First-principles data

[DFT-PBEsol] AgSF6 [Fm-3m]: Poisson's ratio (Hill average) = 0.380
[DFT-PBEsol] W₄Ta [R3̄m], +2% biaxial strain in the (11-20) plane, other dimensions held: lowest optical phonon at the zone centre (negative if imaginary) = 152.7 cm⁻¹
[MACE-MPA-0 (machine-learned potential)] Al₂Zn₂La [P4/mmm]: lowest optical phonon at the zone centre (negative if imaginary) = 103.1 cm⁻¹
[DFT-PBEsol] CuRhTi [C2/c], +1.5% biaxial strain in the (010) plane: lowest optical phonon at the zone centre (negative if imaginary) = 57.75 cm⁻¹
[PET-MAD-S 1.6 (machine-learned potential)] In₄ZrY [F4̄3m]: lowest optical phonon at the zone centre (negative if imaginary) = 19.38 cm⁻¹
[r2SCAN+rVV10] NbTiC₂ [R3m], on the lattice of TiCrC2: computed band gap = 0.00 eV
[DFT (LDA)] Mn₂NiCo [P4/mmm]: density of states within about 0.4 eV of the Fermi level = 1.008 states/eV per atom, spin polarisation near the Fermi level = 21.65 %, largest spin moment on one atom = 3.101 μB
[DFT (r2SCAN)] ZnCuTiMg [F4̄3m], at 20 GPa: density of states within about 0.2 eV of the Fermi level = 0.445 states/eV per atom, mean Fermi velocity = 4.773 10⁵ m/s
[SevenNet-0 (machine-learned potential)] Cs2AlH5 [P4/mmm] (remark: without LO-TO splitting): highest zone-center phonon frequency = 1438 cm⁻¹
[hybrid DFT (HSE06)] Ba2LaTaO6 [C2/m], -2% biaxial strain in the (001) plane: computed smallest direct gap = 5.251 eV
[hybrid DFT (HSE06)] Li₃ClI₂ [Imm2], +1.5% biaxial strain in the (001) plane, other dimensions held: computed smallest direct gap = 5.220 eV
[DFT (r2SCAN)] Mo₇NbTa₄ [I4/mmm]: density of states within about 0.4 eV of the Fermi level = 0.606 states/eV per atom, highest zone-centre vibration of the computed cell = 260.5 cm⁻¹
[DFT-PBEsol] GaAlAsBi [P3m1], on the lattice of GaAlAsSb: density of states within about 0.2 eV of the Fermi level = 0.118 states/eV per atom
[DFT-PBEsol] CaZrSb2 [Cm]: density of states within about 0.4 eV of the Fermi level = 0.352 states/eV per atom
[PET-OMAD-S (machine-learned potential)] magnesium sulfate [Pmn2₁] (remark: without LO-TO splitting): highest zone-center phonon frequency = 1204 cm⁻¹ [experiment: MgSO4 (Pnma): highest zone-centre phonon = 1256 cm⁻¹ (powder, Raman spectroscopy)]
[MACE-MPA-0 (machine-learned potential)] Hf₂MgCaO₆ [Imm2]: bulk modulus = 169 GPa
[DFT (r2SCAN)] ZnBa₂Ge [Fm3̄m], on the lattice of Ba2ZnSn: mean distance to the nearest neighbour = 3.627 Å, mean distance from the Ge site to its 8 nearest neighbours = 3.627 Å
[WC] MnNb₂ [I4/mcm]: net magnetic moment = 0.26 μB per atom
[DFT-PBEsol] CoV2O6 [C2/m]: formation energy = -2.00 eV per atom
[AM05] ordered Sn₀.₆Ge₀.₄ [Imm2], at 2 GPa: computed band gap = 0.00 eV
[LAK] ordered BaCaZn₀.₅Cd₀.₅S₃ [Amm2] (remark: doubtful: it includes the strain energy of another functional's geometry): formation energy = -1.91 eV per atom
[DFT (LDA)] Ga₃AsS₂ [Immm]: density of states within about 0.2 eV of the Fermi level = 0.258 states/eV per atom
[r2SCAN+rVV10] ordered TlI₀.₅Cl₀.₅ [Pm]: highest zone-centre vibration of the computed cell = 116.0 cm⁻¹, energy of mixing from TlI and TlCl in the Cmcm structure = 44.60 meV/atom
[rev-vdW-DF2] indium bismuthide [P4/nmm], +2.4% biaxial strain in the (001) plane: mean Fermi velocity = 6.462 10⁵ m/s, mean in-plane stress, positive in tension = 1.148 GPa